Simulation summary

- hexagonal Mo-Co compound MoCo2 [P6_3/mmc], (10-10) surface, 4.0 Å film: DFT-PBEsol calculated band gap 0.00 eV
- orthorhombic tantalum niobium cobalt silicide TaNbCoSi2 [Imm2]: DFT-r2SCAN calculated band gap 0.00 eV
- Mg2HfGa5 [I4/mmm], (100) surface, 8.0 Å film: DFT-HSE06 calculated band gap 0.00 eV
- rhombohedral Ca-La-Y-In compound CaLa2YIn8 [R3m]: mBEEF calculated band gap 0.00 eV
- tetragonal Np-Pt-In compound Np2Pt2In [P4/mbm], (100) surface, 11.4 Å film: r²SCAN+SOC calculated band gap 0.00 eV
- orthorhombic Ca-Au-Ga compound Ca2AuGa [Amm2]: DFT-HSE06 calculated band gap 0.00 eV
- hexagonal lanthanum manganese germanide LaMn3Ge2 [P6_3/mmc], (10-10) surface, 3.5 Å film: DFT-HSE06 calculated band gap 0.00 eV
- trigonal Li2H6PtO6 [P-3]: HSEsol calculated band gap 4.51 eV
- monoclinic Pd-Ni compound Pd2Ni [C2/m], (100) surface, 9.8 Å film: PBEsol+DMFT calculated band gap 0.00 eV
- tetragonal Ta-Ru compound Ta4Ru [I4/m], (100) surface, 10.8 Å film: DFT-HSE06 calculated band gap 0.00 eV
- tetragonal scandium titanium nitride Sc4TiN5 [I4/mmm]: DFT-HSE06 calculated band gap 0.00 eV
- tetragonal Ag5F4Br [I4/m]: DFT-HSE06 calculated band gap 1.52 eV
- orthorhombic rubidium mercury indium telluride RbHg2InTe4 [I222]: mTASK calculated band gap 2.52 eV
- orthorhombic SrPb3TiVO8 [Amm2]: DFT-PBEsol calculated band gap 0.00 eV
- monoclinic InSbNb2O8 [C2]: WC calculated band gap 1.14 eV
- hexagonal lanthanum fluoride sulfide [P-6m2]: DFT-PBEsol calculated band gap 1.45 eV [experiment: LaSF (P4/nmm): band gap = 2.8 eV (optical absorption edge)]
- monoclinic hafnium copper germanide Hf2CuGe [P2_1/m], (010) surface, 11.2 Å film: DFT-HSE06 calculated band gap 0.00 eV
- HfTaC2 [P4/nmm], (110) surface, 6.8 Å film: DFT-HSE06 calculated band gap 0.00 eV
- magnesium lanthanum phosphide MgLa2P2, (100) film, about 12 Å thick (on the ordered crystal's own axes), with Sc for the outermost La: PBEsol+SOC calculated band gap 0.00 eV
- tetragonal La-Au-Ag compound LaAu2Ag2 [I4/mmm], (100) surface, 8.0 Å film: HISS calculated band gap 0.00 eV
- monoclinic rubidium copper gold oxide Rb4CuAu3O8 [Cm]: GW (G0W0 from r²SCAN) calculated band gap 3.25 eV
- cubic uranium dodecaboride [Fm-3m], (001) surface, 11.1 Å film: HISS calculated band gap 0.00 eV [experiment: bulk UB12 (cubic UB12 type, Fm-3m): band gap = 0 eV (a metal, no gap)]
- Ga2PBi [I-42d], (110) surface, 8.3 Å film: DFT-HSE06 calculated band gap 1.34 eV
- tetragonal Zr4NS [I4_1md]: HISS calculated band gap 0.00 eV